DFT-LDA gives the Co-Al compound CoAl [R3̄m] (ordered, space group C2/m) a DOS near E_F (about ±0.4 eV) of 0.916 states/eV per atom, a spin polarisation near the Fermi level of -46.59 % and a maximum local spin moment of 0.819 μ_B. PET-OMAD-S (machine-learned potential) gives the yttrium gallium nitride YGa₂N₃ [P3̄m1] a V/N of 11.0 A^3/atom. SCAN gives H₂HgGeO₄ [Pmc2₁] (remark: doubtful: it includes the strain energy of another functional's geometry) an E_f of -1.09 eV/atom. DFT (PBEsol) predicts that Ge₂Sn₅C₅ [P3m1] (pressurized to 1 GPa) has a DOS near E_F (about ±0.4 eV) of 0.270 states/eV per atom. DFT (PBE) gives the La-Mn-Al compound La₁₆Mn₂Al₁₁ [P6̄2m] a maximum local spin moment of 3.520 μ_B. DFT-LDA gives FeNiBP [Pm] (pressurized to 6 GPa) a calculated bandgap energy of 0.00 eV. DFT (PBEsol) gives zinc-blende SiGe [F-43m] a calculated bandgap energy of 0.47 eV. Measurements on Si0.5Ge0.5 (alloy, amorphous) find an optical gap of 1.43 eV (film, hydrogenated a-Si,Ge:H, about 50 at.% Ge, magnetron sputtered, Tauc plot). rigid-ion Morse (force field) predicts that cubic SrTiO₃ (uniaxial [111] strain of +0.5%) has a minimum optical phonon frequency ω_min at the Γ point (imaginary modes negative) of 165.2 1/cm. DFT (PBEsol) predicts that cubic perovskite CaMoO₃ [Pm3̄m] has a minimum optical phonon frequency ω_min at the Γ point (imaginary modes negative) of -63.18 1/cm. DFT (PBEsol) gives Ga4As3P [Pmm2] a V/N of 22.0 A^3/atom. WC predicts that the magnesium oxide MgO has a calculated bandgap energy of 4.68 eV. Experiment gives it a band gap of 7.8 eV (direct). SCC-DFTB+LJ (tight binding) gives a sheet of C (both in-plane lattice constants changed by +1.2%) a minimum optical phonon frequency ω_min at the Γ point (imaginary modes negative) of 796.7 1/cm. vdW-DF-C09 gives BaSrZrTiO6 [Pmm2] (+1.5% uniaxial strain along [001]) a V/N of 13.5 A^3/atom. DFT (PBE) predicts that the silver tin chloride Ag₂SnCl₆ [P4/mnc] has an effective mass of electrons of 0.45 mₑ. optB88-vdW gives a sheet of MoReS4 (+1% biaxial strain in its plane) a workfunction of 4.64 eV. SevenNet-0 (machine-learned potential) predicts that the Ta-Co compound TaCo₂ [Fd3̄m] has a V/N of 12.7 A^3/atom. Measurements on it find a volume of 12.59 Å³/atom (diffraction). SevenNet-l3i5 (machine-learned potential) predicts that Cu2SnO4 [Fd-3m] (remark: without LO-TO splitting) has a top zone-centre optical mode of 541 1/cm. DFT (PBEsol) predicts that the strontium calcium titanium oxide SrCaTi₂O₆ [P4mm] (remark: doubtful) has a minimum first-shell coordination distance d_min of Sr of 2.630 angstrom and a maximum first-shell Sr–neighbour separation r_max of 2.929 angstrom. PBEsol+D3 gives SnSSe [P3m1] (+0.8% biaxial strain in the (0001) plane) an effective mass of electrons of 0.29 mₑ. PBE+D3 predicts that Mg2SnSiN4 [I-4] (-2% biaxial strain in the (001) plane) has an effective mass of electrons of 0.27 mₑ. DFT (PBEsol) predicts that the actinium nitride AcN [P6₃mc] (under biaxial strain of +0.75% in the (0001) plane) (remark: without LO-TO splitting) has a top zone-centre optical mode of 371 1/cm. r2SCAN meta-GGA gives ordered Zr₀.₂₅Ti₀.₇₅O₂ [P2] ([001] axis strained by +1.6%, remaining dimensions unchanged) an orientationally averaged effective hole mass (harmonic average) of 2.001 mₑ, a strain-induced change in total energy of 3.047 meV atom⁻¹ and a uniaxial stress (tension positive) of 5.620 GPa. MACE-MPA-0 (machine-learned potential) gives ordered Ta₀.₁₂₅Nb₀.₈₇₅N [P2/m] an E_f of -0.95 eV/atom. PET-OMat-S (machine-learned potential) predicts that hcp Ag [P6₃/mmc] (under biaxial strain of +2.4% in the (101̄0) plane) has a strain-induced change in total energy of 6.467 meV atom⁻¹ and a mean in-plane stress σ_∥ (positive = tensile) of 2.367 GPa.